DFT (PBE) predicts that 27R-SiC [R3m] (+1.6% uniaxial strain along [11-20]) has a hole effective mass (harmonic mean over directions) of 0.588 m0. In experiments on unstrained SiC (4H, P63mc), the hole mass is 1 m_e (density-of-states).
r2SCAN+D3(BJ) gives alpha-LiAlO2 [R-3m] a volume of 8.0 Å3/atom. When LiAlO2 (P41212) is measured, the volume is 10.43 Å³/atom (345 K, diffraction).
DFT (LDA) predicts that cubic Cr2F6KTl [Fm-3m] has a net magnetization of 0.80 μB/atom.
revPBE predicts that monoclinic Na2O4SiZn [Pc] (+2.4% biaxial strain in (001), no Poisson relaxation) (remark: doubtful) has a hole effective mass (harmonic mean over directions) of 5.438 m0.
DFT (LDA) gives hexagonal SSn [P6_3mc] a volume of 24.6 Å3/atom. As measured, SSn (Pnma) has a volume of 24.54 Å³/atom (diffraction).
PET-OMat-S (machine-learned potential) predicts that WMo2CrN4 [P3m1] (-3% uniaxial strain along [0001]) has a volume of 9.5 Å3/atom.
DFT (PBEsol) gives β-Ge3N4 [P6_3/m] (P63 starting geometry) a computed min. direct gap of 1.685 eV.
DFT (PBEsol) gives cubic Ba3OPb [Pm-3m] (at the lattice parameters of Sr3PbO) a nearest-neighbor distance averaged over all atoms of 2.774 angstrom and a mean bond length between the Ba site and its 2 nearest neighbours of 2.562 angstrom.
DFT (PBEsol) gives LiNbO3 [C2/c] a ΔH_f of -2.61 eV/atom. As measured, LiNbO3 (hexagonal, R3c) has a formation enthalpy of -1365.2 kJ/mol (298 K).
HSE06@PBE predicts that monoclinic ordered In0.75Al0.25N [Pm] has a computed band gap of 1.35 eV.
DFT (PBE) predicts that orthorhombic ordered Ta0.5Nb0.5C [Imma] (remark: doubtful) has a density of electronic states g(E) within roughly 0.4 eV on either side of the Fermi level of 0.341 states/eV per atom.
revPBE+D3(BJ) gives orthorhombic As2Ga3Sb [Imm2] (-3% isotropic strain within the (100) plane) (remark: without LO-TO splitting) a highest-frequency Γ mode without LO–TO splitting of 288 cm-1.